Calculated properties

* Mg6 S4 Se1 Te1 [P3], -3.6% biaxial strain in the (0001) plane: PBEsol (remark: doubtful) hole effective mass (harmonic mean over directions) 0.625 mₑ
* Na2 Nb1 O6 Ta1 [P4/mmm], -1.5% uniaxial strain along [100]: PBEsol (remark: doubtful) hole effective mass (harmonic mean over directions) 1.635 mₑ
* monoclinic Li₂TiO₃, +2% biaxial strain in the (100) plane, other dimensions held: PBEsol (remark: doubtful) hole effective mass (harmonic mean over directions) 1.221 mₑ
* xenotime-type ScPO₄, -0.5% biaxial strain in the (001) plane: LDA hole effective mass (harmonic mean over directions) 2.056 mₑ, E(ε) − E(0) 0.511 meV/atom, average in-plane stress (σ_xx + σ_yy)/2 (tensile > 0) -1.640 GPa
* Mo1 Se2 Te2 W1 [P3m1], +6.75% shear strain between [11-20] and [0001]: PBE+D3(BJ) hole effective mass (harmonic mean over directions) 1.027 mₑ, E(ε) − E(0) 7.631 meV/atom, shear stress 1.455 GPa
* GeTi3O8 [P312], -4.5% uniaxial strain along [0001], other dimensions held: PBEsol (remark: doubtful) hole effective mass (harmonic mean over directions) 2.559 mₑ
* Mo1 O5 Pb2 [C2/m], +2% uniaxial strain along [010], other dimensions held: PBE (remark: doubtful) hole effective mass (harmonic mean over directions) 2.778 mₑ
* Mo4 Se5 Te3 [Pm]: LDA hole effective mass (harmonic mean over directions) 1.375 mₑ
* InGaO3 [C2/m]: mBJ (remark: doubtful) hole effective mass (harmonic mean over directions) 2.518 mₑ
* O3 Pb1 Zr1 [Pm3̄m], on the lattice of PbTiO3: PBE hole effective mass (harmonic mean over directions) 0.404 mₑ
* Cu1 Li1 S1 [P6₃/mmc], +1% biaxial strain in the (0001) plane: LDA (VWN) hole effective mass (harmonic mean over directions) 0.257 mₑ
* Ba3HfZr2O9 [Cmmm]: PBE (remark: doubtful) hole effective mass (harmonic mean over directions) 1.271 mₑ
* Ge1 O8 Si2 Zr1 [P3m1]: PBE hole effective mass (harmonic mean over directions) 1.808 mₑ
* Hf1 O6 Pb2 Zr1 [P4mm], +2% biaxial strain in the (100) plane, other dimensions held: PBEsol (remark: doubtful) hole effective mass (harmonic mean over directions) 0.622 mₑ
* wurtzite AlN [P63mc], +1% uniaxial strain along [0001]: r2SCAN hole effective mass (harmonic mean over directions) 0.681 mₑ
* Al1 Cu3 In2 O6 [C2/m], +3% uniaxial strain along [001]: PBE (remark: doubtful) hole effective mass (harmonic mean over directions) 1.931 mₑ
* Ge2 S2 Se1 Sn2 Te1 [Pm], +1.6% uniaxial strain along [001], other dimensions held: rev-vdW-DF2 hole effective mass (harmonic mean over directions) 0.444 mₑ, E(ε) − E(0) 0.864 meV/atom, uniaxial stress (tension positive) 0.760 GPa
* B5 N6 Sc1 [Cm]: rev-vdW-DF2 hole effective mass (harmonic mean over directions) 2.041 mₑ
* Cl1 Cs1 I2 Sn1 [Pmmm]: revPBE hole effective mass (harmonic mean over directions) 0.459 mₑ
* Cl4 Sn1 [P2/c], +1.6% biaxial strain in the (001) plane: r2SCAN+D3(BJ) (remark: doubtful) hole effective mass (harmonic mean over directions) 2.248 mₑ
* MgSiAs2O8 [Amm2], -1% uniaxial strain along [010]: r2SCAN (remark: doubtful) hole effective mass (harmonic mean over directions) 3.098 mₑ
* C3 Si2 Ti1 [P3m1], -0.75% biaxial strain in the (0001) plane: PBEsol (remark: doubtful) hole effective mass (harmonic mean over directions) 0.854 mₑ
* rhombohedral CrBr₃, -1% biaxial strain in the (0001) plane: rev-vdW-DF2 hole effective mass (harmonic mean over directions) 2.810 mₑ, largest on-site spin moment 2.897 Bohr magnetons, E(ε) − E(0) 1.343 meV/atom, average in-plane stress (σ_xx + σ_yy)/2 (tensile > 0) -0.761 GPa; vs experiment: unstrained CrBr3 (rhombohedral BiI3 type, R-3): ordered moment = 2.83 μB (for Cr, polarized neutron diffraction)
* As1 Bi1 Ca1 Mg2 [P3m1]: PBEsol+D3(BJ) hole effective mass (harmonic mean over directions) 0.155 mₑ